| formula | symmetry | case | theory | remark | cell volume per atom [A^3/atom] | experiment |
|---|---|---|---|---|---|---|
| ordered Mg₀.₅Zn₀.₅O | R3̄m | +2.4% biaxial strain parallel to (0001) | PBE+D3 | - | 10 | - |
| ordered In₀.₅Al₀.₅As₀.₅Sb₀.₂₅P₀.₂₅ | Pm | -2% biaxial strain parallel to (100) | PET-OMAD-S+D3(BJ) (machine-learned potential) | - | 25 | - |
| PbTlLi₂ | Fm3̄m | - | PET-OMat-S (machine-learned potential) | - | 22 | - |
| NiPd₄Pt₃Si₈ | Pm | at 3 gigapascals | LDA | - | 14 | - |
| WC-type NbN | - | -1.5% biaxial strain parallel to (0001) | PBE | - | 11 | unstrained NbN (P-6m2): volume 10.44 Å³/atom (diffraction) |
| NbTa₂TiN₄ | R3m | at 8 gigapascals | r2SCAN | - | 10 | - |
| FeScLa₂O₆ | P6̄m2 | - | PBE | not the ground state | 15 | - |
| Bi₂Tl | P6/mmm | - | r2SCAN | - | 32 | - |
| HfZr3O8 | P-4m2 | - | PET-OMat-S+D3(BJ) (machine-learned potential) | - | 11 | - |
| Mn3Al | I4/mmm | +2% biaxial strain in the (001) plane | r2SCAN | doubtful | 14 | - |
| MoNb₃N₄ | Pmm2 | - | PET-OMat-S (machine-learned potential) | - | 11 | - |
| NbNi₄Li₃O₈ | C2/m | - | PBE+U | - | 9 | - |
| ordered HfGe₀.₅Si₀.₅O₄ | Cmm2 | - | PET-OMat-S (machine-learned potential) | - | 11 | - |
| GaAl2PAs2 | P3m1 | - | PET-OMAD-S (machine-learned potential) | - | 22 | - |
| Hf4NbN5 | I4/mmm | +1.2% biaxial strain in the (100) plane | PET-OMat-S (machine-learned potential) | - | 12 | - |
| HfSi₄Ge₅ | Cm | - | PBEsol | - | 23 | - |